Al4As3N (Pmm2) / DFT (PBEsol) / V/N: 19.0 Å^3/atom
HfMg (R-3m) / PET-OMat-S (machine-learned potential) / V/N: 22.1 Å^3/atom
NbS2Se2W (P3m1), biaxial ε_∥ = +1%, (0001) plane / GFN1-xTB (tight binding) / V/N: 17.9 Å^3/atom
BeCo2Ti (Fm-3m) / DFT (PBEsol) / V/N: 10.5 Å^3/atom
FMoSb (P-6m2) / PBE+D3(BJ) / V/N: 18.1 Å^3/atom
Sr2AlSbO6 (Fm-3m), +0.75% uniaxial strain along [110] / PET-OMat-S (machine-learned potential) / V/N: 12.2 Å^3/atom
AlGaP2 (Cm), Cm atomic arrangement with 50% mixed pairs / r2SCAN meta-GGA / V/N: 20.4 Å^3/atom
copper / EAM (force field) / V/N: 11.8 Å^3/atom [experiment: volume = 11.81 Å³/atom (diffraction)]
CaF4Sr (R-3m) / DFT (PBE) / V/N: 15.3 Å^3/atom
lanthanum oxychloride (P4/nmm) / PET-MAD-S 1.6+D3(BJ) (machine-learned potential) / V/N: 19.2 Å^3/atom [experiment: volume = 19.47 Å³/atom (293 K, diffraction)]
Br3K2 (R-3c), pressurized to 4 GPa / DFT (PBE) / V/N: 30.0 Å^3/atom
F2H2InLi (R3m), pressurized to 2 GPa / DFT (PBEsol) / V/N: 10.6 Å^3/atom
MoN2Ru (R-3m), pressurized to 8 GPa / DFT-LDA / V/N: 9.4 Å^3/atom
HfN3TaTi (P3m1) / DFT-LDA / V/N: 10.2 Å^3/atom
Au2GeP2 (Cmcm) / r2SCAN meta-GGA / V/N: 19.9 Å^3/atom
Ga2SeTe (P-6m2), pressurized to 2 GPa / PET-OMat-S+D3(BJ) (machine-learned potential) / V/N: 25.6 Å^3/atom
MoPtTe4 (P-3m1) / rev-vdW-DF2 / V/N: 25.6 Å^3/atom
HfTi5C2N2 (C2) / MACE-MPA-0 (machine-learned potential) / V/N: 12.1 Å^3/atom
L12 FePd3 / DFT (PBE) / V/N: 14.7 Å^3/atom
N4Nb3Zr (C2/m) / r2SCAN meta-GGA / V/N: 11.1 Å^3/atom
CNNbV (P3m1), biaxial ε_∥ = +1.5%, (11-20) plane / PET-OMat-S (machine-learned potential) / V/N: 10.2 Å^3/atom
CrN2Ti (P4/mmm) / DFT (PBEsol) / V/N: 8.9 Å^3/atom
N8Sn3Zr3 (R3) / DFT (PBEsol) / V/N: 15.3 Å^3/atom
As2Cu4K (R-3m) / PET-OMAD-S (machine-learned potential) / V/N: 17.5 Å^3/atom